{"compound": "IrAsF", "space_group": "P3m1", "system": "at 2 GPa", "method": "DFT (LDA)", "calculated band gap [eV]": 0.0}
{"compound": "ordered In0.5Ga0.5S", "system": "two-dimensional crystal, +1% biaxial strain in its plane", "method": "hybrid DFT (HSE06)", "calculated band gap [eV]": 2.9}
{"compound": "GaAl3N4", "space_group": "P3m1", "method": "hybrid DFT (HSE06)", "calculated band gap [eV]": 4.5, "experimental value": "Al0.75Ga0.25N (alloy, wurtzite, P63mc): band gap = 5.25 eV (film, 300 K, deep-UV photoluminescence)"}
{"compound": "O5TiW", "space_group": "Amm2", "system": "+4.5% uniaxial strain along [001]", "method": "DFT (PBE)", "calculated band gap [eV]": 0.0}